Calculated properties

Q: What does r²SCAN+rVV10 give for Cs3PbCe3Te8 (space group R-3m)?
A: The V/N is 43.0 Å³ per atom.

Q: What does r2SCAN meta-GGA give for Lu2CoGe2 (space group C2/m)?
A: The V/N is 18.3 Å³ per atom.

Q: What does r²SCAN+U give for Na3Sr2UO6 (space group C2/m)?
A: The V/N is 15.3 Å³ per atom.

Task: estimate the r2SCAN meta-GGA result for MgRhPdZn (space group F-43m).
Answer: V/N 14.2 Å³ per atom

Task: estimate the r2SCAN meta-GGA result for PdAuF6 (space group P21/c).
Answer: V/N 14.1 Å³ per atom

Task: estimate the r²SCAN+U result for MgMnO2 (space group Fd-3m).
Answer: V/N 10.2 Å³ per atom

Task: estimate the r²SCAN+U result for Tl3Mg2NiF9 (space group P-3m1).
Answer: V/N 13.6 Å³ per atom

Q: What does r2SCAN meta-GGA give for V2Ru3Ir3 (space group P-6m2)?
A: The V/N is 13.6 Å³ per atom.

Q: What does r²SCAN+rVV10 give for La4AsSeS2 (space group P2/m)?
A: The V/N is 27.0 Å³ per atom.

Q: What does r2SCAN meta-GGA give for PdPtZnIn (space group F-43m)?
A: The V/N is 15.9 Å³ per atom.

Task: estimate the r²SCAN+U+rVV10 result for Tl2MnBr5 (space group P4/mmm).
Answer: V/N 32.5 Å³ per atom

Q: What does r²SCAN+rVV10 give for U(PO4)F2 (space group Pmmn)?
A: The V/N is 16.9 Å³ per atom.

Q: What does r²SCAN+rVV10 give for C14H26MgO20S2 (space group P-1)?
A: The V/N is 9.4 Å³ per atom.

Q: What does r²SCAN+rVV10 give for CaEuAuBi (space group F-43m)?
A: The V/N is 27.7 Å³ per atom.

Q: What does r2SCAN meta-GGA give for Sr3Cu2In7 (space group R-3m)?
A: The V/N is 25.5 Å³ per atom.

Task: estimate the r2SCAN meta-GGA result for HfPt12Sn3 (space group P4/mmm).
Answer: V/N 16.3 Å³ per atom

Q: What does r²SCAN+rVV10 give for Fr2LiNbSe4 (space group Fddd)?
A: The V/N is 35.9 Å³ per atom.

Q: What does r²SCAN+rVV10 give for Cs2Li2NpSe4 (space group C2/m)?
A: The V/N is 28.9 Å³ per atom.

Q: What does r²SCAN+rVV10 give for AgSeCl5 (space group C2/c)?
A: The V/N is 26.4 Å³ per atom.

Task: estimate the r²SCAN+U+rVV10 result for ZrVBr6 (space group P-31m).
Answer: V/N 30.1 Å³ per atom

Q: What does r2SCAN meta-GGA give for Mg3Ir2Si3 (space group Pnma)?
A: The V/N is 17.0 Å³ per atom.

Task: estimate the r2SCAN meta-GGA result for LiAgZn2F8 (space group Cmmm).
Answer: V/N 12.4 Å³ per atom

Task: estimate the r2SCAN meta-GGA result for Nb3As (space group P42/n).
Answer: V/N 17.4 Å³ per atom
Experiment gives it a volume of 17.22 Å³/atom (diffraction).

Task: estimate the r2SCAN meta-GGA result for Ca3Mg8Zn3 (space group Immm).
Answer: V/N 24.3 Å³ per atom